Simulation summary

Compound & Symmetry & Case & Theory & Remark & Vacuum work function [eV] & experimental value \\
\hline
rock-salt SnAs & Fm-3m & (110) surface, 12.1 Å film & r2SCAN+rVV10 & - & 4.65 & - \\
intermetallic CaIr$_2$In$_7$(100) slab & I4/mmm, #139 & 9.1 Å thin film & MS0 & - & 4.07 & - \\
intermetallic FePdNi(100) slab & I4mm, #107 & 6.5 Å thin film & DFT (LDA) & - & 4.73 & - \\
palladium selenide (PdSe$_2$) & Pa$\bar{3}$, #205 & (010) face, 15.0 Å thin film & OFR2 & - & 4.82 & PdSe2 (puckered pentagonal layered, Pbca): work function = 4.88 eV (film, 20 layers, Kelvin probe force microscopy) \\
intermetallic Ag$_4$Cu$_5$(001) slab & P$\bar{1}$, #2 & 5.8 Å thin film & DFT-PBEsol & doubtful & 4.31 & - \\
Rh2Pt & P-3m1 & (0001) surface, 19.9 Å film & TM & - & 5.30 & - \\
intermetallic Pd$_2$Au$_4$In$_3$ & - & (001)-oriented slab, ca. 8 Å thick, in the ordered crystal's own setting, outermost In sites occupied by Ga & DFT-PBEsol & - & 4.82 & - \\
intermetallic FeCo$_2$Ga(110) slab & Fm$\bar{3}$m, #225 & 4.0 Å thin film & DFT-HSE06 & doubtful & 4.34 & - \\
MgHfPtPd & F-43m & (110) surface, 4.6 Å film & DFT-r2SCAN & - & 3.94 & - \\
platinum copper antimonide (Pt$_6$Cu$_5$Sb) & - & (001)-oriented slab, ca. 12 Å thick, in the ordered crystal's own setting, outermost Cu sites occupied by Ag & DFT-HSE06 & - & 4.82 & - \\
RbCuFCl$_2$(100) slab & I4/mcm, #140 & 3.6 Å thin film & DFT-PBEsol & - & 6.00 & - \\
intermetallic Ti$_3$MoRu$_2$(101) slab & P4/mmm, #123 & 11.6 Å thin film & DFT (LDA) & - & 4.06 & - \\
ordered MoSe$_{0.5}$Te$_{1.5}$ & Pm, #6 & two-dimensional crystal, 2L & DFT (LDA) & doubtful & 4.65 & - \\
Nb3WSe8 & - & neutral Nb vacancy (site 1 of 3) in a sheet, 36-atom cell & DFT-r2SCAN & - & 5.60 & - \\
Y5AuTe4 & I4/m, No. 87 & (001) surface, 9.1 Å film & DFT-HSE06 & - & 3.20 & - \\
Zr2TiRuN4 & P21/m, No. 11 & (010) surface, 6.4 Å film & DFT-r2SCAN & - & 3.25 & - \\
HfTi2C & Cmmm & (100) surface, 9.2 Å film & r2SCAN+SOC & - & 4.06 & - \\
intermetallic Ti$_2$TaAl$_3$(010) slab & Cmmm, #65 & 11.9 Å thin film & MS-B86bl & - & 3.82 & - \\
intermetallic Pt$_4$AuCu(110) slab & P4/mmm, #123 & 3.9 Å thin film & vdW-DF3-opt2 & - & 5.86 & - \\
Hf5TiN5 & C2/m & (100) surface, 14.1 Å film & optB88-vdW & - & 3.60 & - \\
intermetallic W$_6$Ag(10$\bar{1}$0) slab & R$\bar{3}$, #148 & 6.9 Å thin film & optB88-vdW & - & 4.79 & - \\
SnTe5 & P2/m & (100) surface, 16.4 Å film & DFT-PBEsol & - & 4.98 & - \\
yttrium gallium selenide (Y$_2$Ga$_2$Se) & R$\bar{3}$m, #166 & (11$\bar{2}$0) face, 8.2 Å thin film & DFT-r2SCAN & - & 3.71 & - \\
chromium boride (CrB) & - & (100)-oriented slab, thickness: approx. 9 Å & DFT-r2SCAN & - & 4.55 & - \\